First-principles data

Ga6N5P in R3 | hybrid DFT (HSE06) | calculated widest band gap in the vicinity of the Fermi level: 2.296 eV | calculated energy gap between occupied and unoccupied states: 2.296 eV
ZnSnO2 in Pm | DSH | calculated widest band gap in the vicinity of the Fermi level: 2.163 eV | calculated energy gap between occupied and unoccupied states: 2.163 eV
AlBa in R-3m, point defect Ga(Al), 1-in-14 replacement | PBEsol0 (remark: doubtful) | calculated widest band gap in the vicinity of the Fermi level: 0.938 eV | calculated energy gap between occupied and unoccupied states: 0.938 eV
lithium peroxide (LiO) in P4_2/mnm | AM05 | calculated widest band gap in the vicinity of the Fermi level: 3.166 eV | calculated energy gap between occupied and unoccupied states: 3.166 eV; vs measured: LiO (P63/mmc): optical gap 3.0 eV (powder, 295 K, UV/Vis diffuse reflectance)